Computed values

Task: estimate the PBE+U result for CrDyLiO₄ (Pmmn, no. 59).
Answer: volume 11.3 Å³ per atom

Task: estimate the PBE result for ordered PbTe₀.₂₅Se₀.₇₅ (Pm3̄m, no. 221) (-3.6% uniaxial strain along [111], other dimensions held) (remark: without LO-TO splitting).
Answer: highest zone-center phonon 109 cm⁻¹

Task: estimate the MS2 result for NbInS₄ (P6̄m2, no. 187) (+2.4% biaxial strain in the (0001) plane).
Answer: density of states within about 0.2 eV of the Fermi level 1.141 states/eV per atom

Task: estimate the PET-MAD-S 1.6 (machine-learned potential) result for CuAl₂ (I4/mmm, no. 139) (-1% uniaxial strain along [100]).
Answer: volume 14.1 Å³ per atom
Experiment gives unstrained CuAl2 (I4/mcm) a volume of 14.96 Å³/atom (diffraction).

Q: What does SevenNet-l3i5 (machine-learned potential) give for FeCoNi2B4 (Pm)?
A: The bulk modulus is 263 GPa.

Task: estimate the MACE-MPA-0 (machine-learned potential) result for CuNiCo (I4mm, no. 107).
Answer: formation energy 0.06 eV per atom

Q: What does PBEsol give for VN (P6₃mc, no. 186)?
A: The elastic constant C13 is 211.7 GPa, the elastic constant C33 is 538.1 GPa, the elastic constant C44 is 38.72 GPa, the Poisson's ratio (Hill average) is 0.387, the longitudinal speed of sound in a polycrystal is 7.969 km/s and the transverse speed of sound in a polycrystal is 3.424 km/s.
Experimentally, VN (Fm-3m) has a Poisson's ratio of 0.256 (film, VRH average of measured elastic constants).

Q: What does PBEsol give for ZnCu₂Ni (P4/mmm, no. 123) (at 6 GPa)?
A: The volume is 11.1 Å³ per atom.
As measured, ZnCu2Ni (P4/mmm) at ambient pressure has a volume of 12.01 Å³/atom (diffraction).

Task: estimate the SevenNet-l3i5 (machine-learned potential) result for AlBi₂ScO₆ (R3, no. 146) (remark: without LO-TO splitting).
Answer: highest zone-center phonon 670 cm⁻¹

Q: What does PBE+D3 give for Si8C7Ge (Pm) (+1.5% uniaxial strain along [010])?
A: The density of states within about 0.4 eV of the Fermi level is 0.068 states/eV per atom.

Q: What does PET-OMat-S (machine-learned potential) give for Ti₂ScTlS₆ (Pmm2, no. 25)?
A: The volume is 22.5 Å³ per atom.

Q: What does PET-OMAD-S (machine-learned potential) give for Sr2BN2I (R-3m)?
A: The elastic constant C44 is 4.38 GPa, the Poisson's ratio (Hill average) is 0.375, the longitudinal speed of sound in a polycrystal is 3.767 km/s, the transverse speed of sound in a polycrystal is 1.684 km/s and the elastic Debye temperature is 199.9 K.

Task: estimate the PBE result for ordered NiGe₀.₂₅Si₀.₇₅ (R3, no. 146).
Answer: lattice constant a 6.434 Å, lattice constant c 8.014 Å, density 6.790 g/cm³, mean distance to the nearest neighbour 2.384 Å, shortest distance from Ge to its first shell of neighbours 2.452 Å and longest distance from Ge to its first shell of neighbours 2.500 Å

Task: estimate the r2SCAN result for B2 RhY (Pm3̄m, no. 221) (-1.5% uniaxial strain along [001]).
Answer: density of states within about 0.2 eV of the Fermi level 0.471 states/eV per atom

Task: estimate the SevenNet-l3i5 (machine-learned potential) result for GaSbTe₃ (Immm, no. 71).
Answer: volume 30.3 Å³ per atom

Task: estimate the PET-OMat-S (machine-learned potential) result for Al₃PAsSb (P3m1, no. 156) (on the lattice of Ga3PAsSb).
Answer: bulk modulus 60 GPa

Task: estimate the GW (G₀W₀@PBE) result for TiHfPb₂O₆ (R3m, no. 160) (remark: doubtful: differences from other cells or methods may come from unequal k-meshes, smearings or other settings).
Answer: calculated smallest direct gap 3.852 eV

Q: What does WC give for TiNbSi₂ (Cmmm, no. 65) (remark: doubtful)?
A: The density of states within about 0.2 eV of the Fermi level is 0.506 states/eV per atom.

Task: estimate the AM05 result for Co₂Hf (Fd3̄m, no. 227).
Answer: density of states within about 0.2 eV of the Fermi level 1.347 states/eV per atom, spin polarisation near the Fermi level -4.06 % and largest spin moment on one atom 0.316 μB

Task: estimate the GW (G₀W₀@PBEsol) result for AlN (-1% uniaxial strain along [0001]) (remark: doubtful: the result may have an error that comes from the set-up or the analysis).
Answer: calculated smallest direct gap 5.921 eV
In the lab, unstrained AlN (adamantine, P63mc) shows a band gap of 6.2 eV (300 K).

Task: estimate the LDA result for Ga₃InCu₄O₈ (C2/m, no. 12).
Answer: shear modulus (Hill average) 57.38 GPa, Young's modulus (Hill average) 154.9 GPa, Poisson's ratio (Hill average) 0.350, longitudinal speed of sound in a polycrystal 6.154 km/s and transverse speed of sound in a polycrystal 2.959 km/s

Task: estimate the HSE06 result for AlNaNBr (R3m, no. 160) (at 3 GPa).
Answer: calculated band gap 0.35 eV

Task: estimate the MACE-MPA-0 (machine-learned potential) result for pyrochlore Zr₂Lu₂O₇.
Answer: shear modulus (Hill average) 87.08 GPa, Young's modulus (Hill average) 222.4 GPa, elastic constant C11 315.1 GPa, elastic constant C12 91.65 GPa, elastic constant C44 73.66 GPa and Poisson's ratio (Hill average) 0.277

Q: What does MACE-MPA-0 (machine-learned potential) give for NiCo₂PtSi₄ (Pm, no. 6)?
A: The formation energy is -0.57 eV per atom.

Task: estimate the GW (G₀W₀@PBE) result for HfO2 (P42/nmc).
Answer: calculated band gap 6.28 eV
Experimentally, HfO2 (phase not stated) has a band gap of 6.0 eV (gate dielectric).

Task: estimate the PBEsol result for TiKSe₂ (R3m, no. 160).
Answer: lattice constant a 3.734 Å, lattice constant c 22.85 Å, density 4.421 g/cm³, mean distance to the nearest neighbour 2.744 Å, shortest distance from Se to its first shell of neighbours 2.604 Å and longest distance from Se to its first shell of neighbours 2.612 Å

Q: What does PBEsol give for SnSi₅ (C2/m, no. 12)?
A: The volume is 22.1 Å³ per atom.

Task: estimate the r2SCAN result for 8H-SiC (-0.75% biaxial strain in the (0001) plane).
Answer: calculated band gap 2.11 eV
As measured, unstrained SiC (8H, P63mc) has a band gap of 2.86 eV (indirect, exciton gap).

Q: What does r2SCAN give for Os₂Bi₂O₇ pyrochlore (+1.5% biaxial strain in the (001) plane)?
A: The volume is 12.9 Å³ per atom.

Q: What does r²SCAN+rVV10 give for alpha-B₆O (-0.8% uniaxial strain along [1-100])?
A: The calculated smallest direct gap is 2.107 eV.

Task: estimate the PBE0@PBE result for ZnMg₂O₃ (Immm, no. 71) (+4.5% biaxial strain in the (001) plane).
Answer: calculated smallest direct gap 5.102 eV

Task: estimate the PBEsol result for YSi₂TaO₈ (I4̄m2, no. 119) (+4.5% shear strain between [001] and [110]).
Answer: energy relative to the unstrained cell 6.533 meV/atom and shear stress 4.248 GPa